Task: estimate the DD-r2SCANH result for Na2YSbS4 in P2/m.
Answer: calculated bandgap energy 2.45 eV

Task: estimate the HISS result for GaBNSb in P3m1 (biaxial ε∥ = +1.2%, (0001) plane).
Answer: calculated bandgap energy 0.00 eV

Task: estimate the DFT (r2SCAN) result for HfTa2Ru3 in P4/mmm (fixed HfZr2Ru3 cell).
Answer: calculated bandgap energy 0.00 eV

Q: What does DFT-PBEsol give for TaWMo2N4 in Pmm2?
A: The calculated bandgap energy is 0.00 eV.

Task: estimate the hybrid DFT (HSE06) result for Ca3As2P in P-62m (under uniaxial strain of -1.5% in the [0001] direction).
Answer: calculated bandgap energy 0.56 eV

Task: estimate the rev-vdW-DF2 result for Li2PbGeS4 in I-42m.
Answer: calculated bandgap energy 2.18 eV
When it is measured, the band gap is 2.41 eV (tetragonal).

Q: What does HSE12 give for HfPdGeSi in Pmn21?
A: The calculated bandgap energy is 0.00 eV.

Task: estimate the revTPSS result for ZrPd2Ga in Fm-3m.
Answer: calculated bandgap energy 0.00 eV

Q: What does hybrid DFT (HSE06) give for ZnSc2SnN4 in I-4?
A: The calculated bandgap energy is 3.36 eV.

Q: What does HSE06+D3(BJ) give for AsPO2F6 in P-1?
A: The calculated bandgap energy is 7.37 eV.

Q: What does hybrid DFT (HSE06) give for Bi4O7 in P-1?
A: The calculated bandgap energy is 2.19 eV.
Experiment gives Bi4O7 (P-1) a band gap of 1.89 eV (optical gap quoted from earlier work).

Q: What does DFT (LDA) give for CaAuLi in Imm2?
A: The calculated bandgap energy is 0.00 eV.
In experiments on CaAuLi (Pnma), the band gap is 0 eV (metallic, no gap).